Calculated properties

Crystal, Space group, Case, Method, Remark, Result, experiment
tetragonal hafnium(IV) oxide (HfO2), P4_2/nmc, "uniaxially strained by +2% along [001], zero transverse strain", PET-OMAD-S (machine-learned potential), without LO-TO splitting, top optical phonon 654 cm-1, unstrained HfO2 (P21/c): highest zone-centre phonon 773 cm⁻¹ (Raman scattering)
monoclinic SrSeS, Cc, -, DFT (r2SCAN), -, energy of formation -1.58 eV/atom, -
Hg4STe3, P-4m2, -, DFT-PBE, without LO-TO splitting, top optical phonon 196 cm-1, -
trigonal Mg3S2Se, P3m1, -, hybrid DFT (HSE06), -, computed band gap 3.76 eV, -
tetragonal Ru2PbSrO6, P4/mmm, -, DFT-PBE, -, energy of formation -1.36 eV/atom, -
bcc elemental iron, Im-3m, uniaxially strained by +2.25% along [110], SCAN, doubtful: it includes the strain energy of another functional's geometry, energy relative to the unstrained cell -2.788 meV/atom, -
trigonal VZrBa2S6, P-3m1, "(11-20) biaxial strain, ε = +0.75%", CHGNet 0.3.0 (machine-learned potential), -, volume 25.2 Å³/atom, -
tetragonal Ni2FeMn, P4mm, -, DFT-PBE, -, density of states within about 0.2 eV of the Fermi level 1.376 states/eV per atom; mean Fermi velocity 2.053 10⁵ m/s; spin polarisation near the Fermi level 28.82 %; largest spin moment on one atom 2.261 μB, -
NbSi3C2Ge2, P3m1, -, rVV10, -, energy of formation 0.21 eV/atom, -
orthorhombic SnZnCdO4, Imma, -, DFT (LDA), -, energy of formation -1.68 eV/atom, -
ZnSnSeTe, -, sheet, rev-vdW-DF2, -, energy of formation -0.24 eV/atom, -
hexagonal tantalum(III) nitride (TaN), P6_3/mmc, "-4.5% biaxial strain parallel to (0001), zero out-of-plane strain", PET-OMat-S (machine-learned potential), without LO-TO splitting, top optical phonon 659 cm-1, -
orthorhombic Al4CoNiIr2, Cmmm, -, SevenNet-0 (machine-learned potential), -, bulk modulus 211 GPa, -
trigonal NiPtCo, P3m1, -, DFT-PBEsol, -, net moment 0.89 μB/atom, -
B2 PdCu, -, "(001) biaxial strain, ε = -2%", DFT-PBEsol, -, computed band gap 0.00 eV, "unstrained PdCu (Pm-3m): band gap 0 eV (metallic, no gap)"
trigonal MoRuNb, P3m1, -, MACE-MPA-0 (machine-learned potential), without LO-TO splitting, top optical phonon 210 cm-1, -
orthorhombic Na9Si4, Cmcm, -, DFT-PBEsol, -, energy of formation 0.07 eV/atom, -
alpha-stannous sulfide, Pnma, "(100) biaxial strain, ε = +1.2%", HSE06@PBE, -, computed smallest direct gap 1.607 eV, "unstrained SnS (orthorhombic, Pnma): smallest direct gap 1.3 eV"
monoclinic Ga3As2Sb, P2/m, lattice fixed to that of In3As2Sb, rev-vdW-DF2, -, density of states within about 0.4 eV of the Fermi level 0.488 states/eV per atom, -
CsRbHfCl6, F-43m, -, DFT-PBE, -, bulk modulus 9 GPa, -
HfW2S3Se3, -, "sheet, +1.5% biaxial strain in its plane", DFT-PBEsol, -, mean distance to the nearest neighbour 2.466 Å; height between the outermost atoms 3.464 Å; shortest distance from W to its first shell of neighbours 2.365 Å; longest distance from W to its first shell of neighbours 2.588 Å, -
CsInSe, Cmcm, -, PBE0, -, computed smallest direct gap 1.307 eV, -
TaWMoS6, -, "sheet, +2.4% biaxial strain in its plane", r2SCAN+SOC, -, "density of states within about 0.2 eV of the Fermi level 0.209 states/eV per atom; energy relative to the unstrained cell 18.39 meV/atom; mean in-plane stress, positive in tension 3.859 N/m", -
PdCuNiSn, F-43m, -, SCAN, -, density of states within about 0.2 eV of the Fermi level 0.481 states/eV per atom; mean Fermi velocity 7.331 10⁵ m/s, -